Within DFT (PBEsol), SrSi2 (P-3m1, no. 164) is found to have a Debye temperature derived from elastic moduli of 372.6 K. Experiment gives SrSi2 (P4332) a Debye temperature of 380 K (polycrystal, from elastic constants, quoted from Hashimoto et al.). Within DFT (PBEsol), HfMoN (P3m1, no. 156) is found to have a Debye temperature derived from elastic moduli of 458.0 K.